Computed values

As measured, FeB (Pnma) has an ordered moment of 1.1 μB (for Fe, 4 K, magnetisation). According to revTPSS, beta-FeB (Pnma) has a site-resolved spin magnetic moment of Fe of 1.22 μ_B.

As measured, BeSe (F-43m) has a smallest direct gap of 5.5 eV (zincblende, direct gap at zone centre). According to AM05, zinc-blende BeSe (F-43m) has a theoretical direct band gap of 4.29 eV.

Experiment gives KClO4 (Pnma) a volume of 14.80 Å³/atom (120 K, diffraction). At the revPBE+D3 level, perchlorate of potash (KClO₄) (Pnma) shows a mean atomic volume of 15.9 Å³/atom.

At the revTPSS level, Mn₂BaP₂ (I4/mmm) (remark: in its own antiferromagnetic order) shows a total magnetic moment per atom of 0.00 μ_B/atom.

As measured, Rb2AgVS4 (Fddd) has a = 5.82, b = 13.359, c = 23.184 Å (diffraction, on the paper's own axes). At the BEEF-vdW level, Rb2AgVS4 (Fddd) shows an a of 5.922 angstrom, a lattice constant b of 13.766 angstrom and a lattice constant c of 23.851 angstrom.

At the rVV10 level, skutterudite cobalt triarsenide (Im3̄) (remark: without LO-TO splitting) shows a highest Γ-point phonon frequency of 293 cm-1.

In the lab, CuCl (F-43m) shows a zone-centre TO phonon of 158 cm⁻¹ (zincblende, 40 K). At the revPBE+D3 level, nantokite (copper monochloride) shows a zone-center TO phonon frequency of 170 cm-1.

According to vdW-DF-cx, spinel Sc₂CdS₄ has a mean atomic volume of 21.9 Å³/atom.

At the r2SCAN+D3 level, FeTi (Pm3̄m) shows a bulk modulus B0 of 213 GPa.

At the optB86b-vdW level, Li2WO3(TeO3) (P21/c) shows an a of 5.380 angstrom, a lattice constant b of 12.960 angstrom, a lattice constant c of 8.517 angstrom and an interaxial angle β of 125.15 degrees.

Measurements on Fe3Si (Fm-3m) find a = 5.65 Å (cubic AlFe3-type, powder, 300 K, X-ray diffraction). At the BEEF-vdW level, D03 triiron silicide shows an a of 5.623 angstrom.

In experiments on LiBr (Fm-3m), the zone-centre LO phonon is 324 cm⁻¹. According to PBE0, NaCl-type lithium bromide has a maximum phonon frequency at Γ with the non-analytical term correction of 332 cm-1 and a LO phonon frequency at Γ of 332 cm-1.